First-principles data

| crystal | space group | case | observed | method | remark | result |
|---|---|---|---|---|---|---|
| GaP(110) surface with an overlayer of silver | - | - | - | GGA-PBEsol | - | midgap state density (log10) 14.41 per eV and cm²; work per unit area to separate the interface into two free surfaces 1.63 J m-2 |
| La2O2Se | P-3m1 | - | - | r²SCAN | - | crystal density 6.20 g/cm3; ΔE vs. competing phases -116 meV/atom; E$_{coh}$ per atom 6.61 eV atom⁻¹ |
| KIr$_2$As$_2$ | I4/mmm, tetragonal | (0 0 1) surface, another termination | - | r²SCAN | - | surface energy per unit area 0.49 J m-2 |
| RaPd2P2 | P4/mmm | (001) surface | - | r²SCAN | - | WF 1.23 eV |
| Si, doped with 10^20.3 cm⁻³ Ga, grown at 550 °C | - | - | - | VASP (PBEsol with hybrid band edges) | in holes, at the solubility limit | log₁₀ of the upper limit on doping in cm⁻³ 18.18 |
| LaPaO$_4$ | I4$_1$/amd, tetragonal | - | - | r²SCAN | - | magnetization M 0.00 Bohr magnetons per atom |
| Na4(O2)(OH)2 | Cm | - | - | r²SCAN | - | volume per atom 11.2 Å3/atom |
| NiGaSb | R$\bar{3}$m, rhombohedral | - | - | r²SCAN | - | volume per atom 17.9 Å3/atom |
| TlSe-type InGaTe$_2$ | - | (1 1 0) surface | - | r2SCAN+rVV10 | - | surface energy per unit area 0.29 J m-2 |
| Si: the Si(001) surface with 3 Si added, structure 74106b | - | - | - | r²SCAN | - | relative energy (starting structure = 0) -1.09 eV |
| SrAl$_4$ | I4/mmm, tetragonal | (1 1 2) surface | SrAl4 (body-centred tetragonal, I4/mmm): work function = 3.05 eV (film, (001) face, UPS secondary electron cutoff) | r2SCAN+rVV10 | - | WF 3.86 eV |
| BaMgAg2 | Cmcm | (131) surface | - | PET-MAD (on structures that it relaxed, not DFT) | - | activation energy for dissociative chemisorption of NH$_3$(g) (ML potential energies and geometries) 0.43 eV; NH$_3$ dissociation barrier from the adsorbed state, with energies and relaxed structures from a machine-learned interatomic potential 1.12 eV |
| purple plague (AuAl2) | Fm-3m | - | volume = 18.00 Å³/atom (diffraction) | GGA-PBE | - | volume per atom 18.6 Å3/atom |
| CaPdAs | P63/mmc | - | - | r²SCAN | - | crystal density 5.72 g/cm3; E$_{coh}$ per atom 4.06 eV atom⁻¹; electronic DOS g(E$_F$) 0.788 per eV per atom |
| Zn2BeS3 | Imm2 | - | - | r2SCAN+rVV10 | - | calculated VBM–CBM gap 3.44 eV |
| rock-salt ScS | Fm-3m | - | - | r²SCAN | - | magnetization M 0.00 Bohr magnetons per atom |